DFT results

With rev-vdW-DF2, we obtain for Pb₅Sn₃ in P4/mmm a softest optical mode frequency at q = 0 (negative if unstable) of 20.15 cm-1.

Calculations on dhcp Co with PBEsol yield a net magnetization of 1.6 μB/atom. Measurements on Co (hexagonal) find a saturation moment per atom of 1.715 μB (saturation moment at 0 K).

With HISS, we obtain for C₁₃H₁₀N₄O₅ in C2 (at a pressure of 1 GPa) a theoretical band gap of 3.2 eV.

Calculations on CaCrO3 in Pm-3m with PET-OMat-S (machine-learned potential) (remark: not the ground state) yield a mean atomic volume of 11 Å3/atom.

With SevenNet-l3i5 (machine-learned potential), we obtain for CaLa₃Au₂Si₂ in P1 a mean atomic volume of 27 Å3/atom.

Calculations on Mn2STe in Pmc21 with AM05 yield a net magnetization of 2.4 μB/atom.

Calculations on Rh in Fm-3m (uniaxial strain ∥ [111]: +2.4%) with N12-SX yield a theoretical band gap of 0.0 eV. In the lab, unstrained Rh (Fm-3m) shows a band gap of 0 eV (a metal, no gap).

With MACE-MPA-0 (machine-learned potential), we obtain for Ca₂HfBiO₆ in R3 (remark: without LO-TO splitting) an ω_max(Γ) of 636 cm-1.